[rev-vdW-DF2] CdSnGe₂O₄ (space group P4mm): density = 6.028 g/cm³, mean distance to the nearest neighbour = 2.104 Å, lattice constant a = 3.260 Å, lattice constant c = 11.41 Å, mean distance from the Sn site to its 6 nearest neighbours = 2.490 Å
[r²SCAN] ordered W₀.₅Mo₁.₅N (space group Imm2): density = 11.39 g/cm³, mean distance to the nearest neighbour = 2.115 Å
[r²SCAN] PbAl2ZrO6 (space group P4/mmm): density = 7.319 g/cm³, mean distance to the nearest neighbour = 1.986 Å, lattice constant a = 3.695 Å, lattice constant c = 7.453 Å, mean distance from the Zr site to its 12 nearest neighbours = 2.501 Å
[PBE] TiTaC₂ (space group Pmm2): density = 9.286 g/cm³, mean distance to the nearest neighbour = 2.239 Å, lattice constant a = 2.813 Å, lattice constant b = 3.047 Å, lattice constant c = 5.277 Å, mean distance from the C site to its 12 nearest neighbours = 2.606 Å
[PBEsol] LaYTe₃ (space group P3m1): density = 6.028 g/cm³, mean distance to the nearest neighbour = 3.117 Å, lattice constant a = 4.964 Å, lattice constant c = 7.884 Å, mean distance from the Te site to its first shell of neighbours = 3.468 Å
[PBE] L12 Ag₃In, +1% uniaxial strain parallel to [001] (remark: doubtful: the k-mesh, or the interpolation on it, may be too coarse): density = 9.596 g/cm³, mean distance to the nearest neighbour = 2.978 Å, shortest distance from In to its first shell of neighbours = 2.978 Å, longest distance from In to its first shell of neighbours = 3.002 Å, mean transverse strain = -0.600 %
[PBEsol] ordered In₀.₄Sc₀.₂Al₀.₄N (space group R3m): density = 5.021 g/cm³, mean distance to the nearest neighbour = 1.983 Å, lattice constant a = 3.325 Å, lattice constant c = 41.29 Å, mean distance from the Sc site to its 4 nearest neighbours = 2.064 Å
[PBEsol] YbGeP2 (space group P3m1) (remark: doubtful: the cell's symmetry or starting geometry may have kept it from a lower structure): density = 5.382 g/cm³, mean distance to the nearest neighbour = 2.484 Å, lattice constant a = 4.405 Å, lattice constant c = 5.647 Å, mean distance from the Yb site to its 4 nearest neighbours = 2.637 Å
[r²SCAN] Pb₃GeSn₂ (space group P3m1): density = 7.097 g/cm³, mean distance to the nearest neighbour = 2.812 Å, lattice constant a = 4.657 Å, lattice constant c = 11.61 Å, mean distance from the Pb site to its 4 nearest neighbours = 2.923 Å
[PBEsol] ThZnSe₃ (space group Cmcm): density = 7.764 g/cm³, mean distance to the nearest neighbour = 2.683 Å, lattice constant a = 4.045 Å, lattice constant b = 12.52 Å, lattice constant c = 9.025 Å, mean distance from the Zn site to its 6 nearest neighbours = 2.658 Å
[PBE] TaNb₂C₃ (space group Immm): density = 9.927 g/cm³, mean distance to the nearest neighbour = 2.232 Å, lattice constant a = 3.168 Å, lattice constant b = 4.473 Å, lattice constant c = 9.509 Å, mean distance from the Nb site to its 6 nearest neighbours = 2.244 Å
[PBEsol] RuTiSi4 (space group R-3m): density = 4.713 g/cm³, mean distance to the nearest neighbour = 2.468 Å, lattice constant a = 3.657 Å, lattice constant c = 23.85 Å, mean distance from the Ti site to its 8 nearest neighbours = 2.631 Å
[PBE] RuCoNiGe₆ (space group P3m1): density = 7.482 g/cm³, mean distance to the nearest neighbour = 2.469 Å, lattice constant a = 4.070 Å, lattice constant c = 10.13 Å, mean distance from the Ge site to its first shell of neighbours = 2.704 Å
[r²SCAN] Ba3Al2Pb2 (space group Immm): density = 5.658 g/cm³, mean distance to the nearest neighbour = 3.112 Å, lattice constant a = 4.678 Å, lattice constant b = 5.302 Å, lattice constant c = 20.83 Å, mean distance from the Pb site to its 2 nearest neighbours = 2.832 Å
[PBEsol] ordered In₀.₅Ga₀.₅Sb (space group Pmmn): density = 5.981 g/cm³, mean distance to the nearest neighbour = 2.752 Å, lattice constant a = 4.306 Å, lattice constant b = 5.817 Å, lattice constant c = 9.490 Å, mean distance from the Sb site to its 3 nearest neighbours = 2.811 Å
[PBE] cubic CaZrO3 (space group Pm-3m), started as Cmmm: density = 4.202 g/cm³, mean distance to the nearest neighbour = 2.240 Å, lattice constant a = 4.138 Å, shortest distance from Zr to another atom = 2.069 Å [measured: a = 4.02 Å (diffraction); CaZrO3 (perovskite type, Pnma): density = 4.621 g/cm³ (X-ray cell volume)]
[PBE] TaV₂CN₂ (space group P3m1): density = 9.226 g/cm³, mean distance to the nearest neighbour = 2.113 Å, lattice constant a = 2.862 Å, lattice constant c = 8.192 Å, mean distance from the V site to its 6 nearest neighbours = 2.105 Å
[r²SCAN] Ti₃NbSi₄ (space group Pmmm): density = 4.893 g/cm³, mean distance to the nearest neighbour = 2.598 Å, lattice constant a = 3.580 Å, lattice constant b = 4.365 Å, lattice constant c = 7.576 Å, mean distance from the Nb site to its 12 nearest neighbours = 2.784 Å
[PBEsol] Co4GeSi (space group Pmc21): density = 8.726 g/cm³, mean distance to the nearest neighbour = 2.306 Å, lattice constant a = 3.717 Å, lattice constant b = 7.055 Å, lattice constant c = 4.883 Å, mean distance from the Co site to its 13 nearest neighbours = 2.522 Å
[PBEsol] AgCuIn2 (space group Pmm2): density = 8.909 g/cm³, mean distance to the nearest neighbour = 2.800 Å, lattice constant a = 3.156 Å, lattice constant b = 4.282 Å, lattice constant c = 5.531 Å, mean distance from the In site to its 12 nearest neighbours = 2.998 Å
[rev-vdW-DF2] PbGe₂SnTe₅ (space group P3m1), ordered P3m1 structure with 30% unlike-atom pairs: density = 6.755 g/cm³, mean distance to the nearest neighbour = 2.970 Å, lattice constant a = 4.271 Å, lattice constant c = 34.52 Å
[PBE] ordered Cs₁.₅Na₁.₅OBr (space group Fmmm): density = 3.601 g/cm³, mean distance to the nearest neighbour = 2.792 Å, lattice constant a = 9.075 Å, lattice constant b = 10.98 Å, lattice constant c = 12.21 Å, mean distance from the Na site to its 2 nearest neighbours = 2.335 Å
[PBE] Hf3TiO8 (space group P-43m): density = 9.067 g/cm³, mean distance to the nearest neighbour = 2.004 Å, lattice constant a = 5.069 Å, mean distance from the Ti site to its 4 nearest neighbours = 1.871 Å
[PBEsol] SrFe₂OS₂ (space group Pmmn): density = 4.273 g/cm³, mean distance to the nearest neighbour = 2.120 Å, lattice constant a = 3.759 Å, lattice constant b = 9.204 Å, lattice constant c = 6.278 Å, mean distance from the Sr site to its 2 nearest neighbours = 2.439 Å [measured: a = 3.869 Å (10 K, neutron powder diffraction, on the paper's own axes)]